DFT results

## Co3V2O10 (R-3m)
r2SCAN results
formation energy: -1.69 eV per atom

## Sr2TiReO6 (I4/m)
r2SCAN results
volume: 12.2 Å³ per atom

## Sr3RuN3 (P6_3/m), double counting: fixed, kelvin: 600
PBEsol+DMFT at 600 K with a fixed double counting, paramagnetic results
paramagnet's gap by DMFT: 0.0 eV
paramagnet's largest lasting local moment along one axis by DMFT: 0.9 μB
largest instantaneous local moment along one axis by DMFT: 1.73 μB

## LuAg4 (I4/m)
r2SCAN results
net magnetic moment: 0.00 μB per atom

## RuPdSb6 (C2/m)
r2SCAN results
net magnetic moment: 0.00 μB per atom

## CsRuO3 (P-6m2)
r2SCAN+rVV10 results
net magnetic moment: 0.20 μB per atom

## Mn4FeRh (P4/mmm)
r2SCAN results
remark: the magnetic order is undecided
largest atomic moment: 3.83 μB
magnetisation: 0.33 T
size of the spin polarisation at Fermi level: 7 %
lead of parallel spins over the best other order: -218.5 meV per magnetic atom

## KHSO4 (Pna21), gap: G0W0
the Bethe-Salpeter equation (on r2SCAN's bands) results
binding energy of the lowest singlet exciton by the Bethe-Salpeter equation: 1.541 eV
separation of the lowest singlet from the first that isn't dark: 0.000 meV
height of the lowest singlet exciton above the lowest triplet: 261.9 meV

## β-Y2NCl3 (C2/m)
r2SCAN results
volume: 23.0 Å³ per atom
lab value: volume = 21.86 Å³/atom (diffraction)

## spinel Tm2MgSe4
HSEsol results
remark: 4f levels left out
computed band gap: 2.15 eV

## antifluorite Rb2S
HSE06 results
computed least direct gap: 3.30 eV

## Ca2GaSe (Cmcm)
r2SCAN results
density: 3.62 g/cm³
cohesive energy: 3.78 eV/atom
states at Fermi level: 0.22 per eV per atom